{"formula": "hexagonal InNi3", "case": "(0001) slab, 4.2 Å thick film", "expt.": "bulk InNi3 (P63/mmc): band gap 0 eV (a metal, no gap)", "xc": "optB88-vdW", "calculated band gap [eV]": 0.0}
{"formula": "Na5Cl4Br", "sg": "C2/m", "case": "(110) surface, 15.1 Å film", "xc": "HISS", "calculated band gap [eV]": 6.2}
{"formula": "tetragonal RuNb8", "sg": "I4/mmm", "case": "(101) slab, 9.2 Å thick film", "xc": "HSE06", "calculated band gap [eV]": 0.0}
{"formula": "tetragonal Al5Ni2CoRu2", "sg": "P4/mmm", "case": "(110) slab, 6.2 Å thick film", "xc": "HSE06", "calculated band gap [eV]": 0.0}
{"formula": "TaNb2W2Mo", "sg": "Cmmm", "case": "(010) surface, 11.4 Å film", "xc": "HSE06", "calculated band gap [eV]": 0.0}
{"formula": "tetragonal Ge3Si", "sg": "I-42d", "case": "(110) slab, d_slab = 4.0 Å, hydrogen termination", "xc": "HSE06", "calculated band gap [eV]": 2.8}
{"formula": "monoclinic InBi2S4I", "sg": "C2/m", "xc": "r²SCAN", "calculated band gap [eV]": 1.6}
{"formula": "tetragonal Ta2La3N6", "sg": "I4/mmm", "case": "(101) slab, 4.0 Å thick film", "xc": "HSE06", "calculated band gap [eV]": 0.0}
{"formula": "tetragonal Bi2CoLa4", "sg": "I4/mmm", "case": "(100) slab, 9.9 Å thick film", "xc": "PBEsol", "calculated band gap [eV]": 0.0}
{"formula": "hcp Ag", "sg": "P63/mmc", "expt.": "Ag (Fm-3m): band gap 0 eV (a metal, no gap)", "xc": "HSE03", "calculated band gap [eV]": 0.0}
{"formula": "tetragonal HgCd2SSe2", "sg": "I-4m2", "case": "(100) slab, 8.5 Å thick film", "xc": "SCAN", "calculated band gap [eV]": 1.2}
{"formula": "KNaPdS2", "sg": "Cmc21", "xc": "HISS", "calculated band gap [eV]": 2.8}
{"formula": "InBP2", "sg": "P3m1", "case": "(11-20) surface, 5.4 Å film", "xc": "PBEsol", "calculated band gap [eV]": 0.2}
{"formula": "tetragonal In4Ag", "sg": "I4/m", "case": "(100) slab, 6.9 Å thick film", "xc": "PBEsol", "calculated band gap [eV]": 0.0}
{"formula": "rhombohedral As3SeS2Cl3", "sg": "R3", "xc": "DD-r2SCANH", "calculated band gap [eV]": 1.9}
{"formula": "orthorhombic Sc5Zr3Mg6", "sg": "Amm2", "xc": "PBEsol", "calculated band gap [eV]": 0.0}
{"formula": "In2Ga2S5Se", "sg": "C2", "case": "(100) surface, 9.3 Å film", "xc": "r²SCAN", "remark": "doubtful: the cells may differ in a second way, such as a distortion that only some of them made, so their differences needn't come from the stated change", "calculated band gap [eV]": 2.0}
{"formula": "hexagonal Cu3Co2Zr3", "sg": "P-62m", "case": "(10-10) slab, 5.7 Å thick film", "xc": "HSE06", "calculated band gap [eV]": 0.0}
{"formula": "HfMoGe", "sg": "Pnma", "case": "(100) surface, 10.4 Å film", "xc": "HISS+SOC", "calculated band gap [eV]": 0.0}
{"formula": "Lu2Ni2In", "sg": "P4/mbm", "xc": "HISS+SOC", "calculated band gap [eV]": 0.0}
{"formula": "rhombohedral IrLaAs2", "sg": "R-3m", "case": "(11-20) slab, 10.2 Å thick film", "xc": "optB88-vdW", "calculated band gap [eV]": 0.0}
{"formula": "orthorhombic calcium peroxide", "sg": "Pna21", "xc": "HSE06", "calculated band gap [eV]": 5.9}
{"formula": "rhombohedral AlZn2PdY4", "sg": "R-3m", "case": "(10-10) slab, 5.7 Å thick film", "xc": "r2SCAN+SOC", "calculated band gap [eV]": 0.0}
{"formula": "orthorhombic SnPb2MgSe4", "sg": "Cmmm", "xc": "HSE06", "calculated band gap [eV]": 0.7}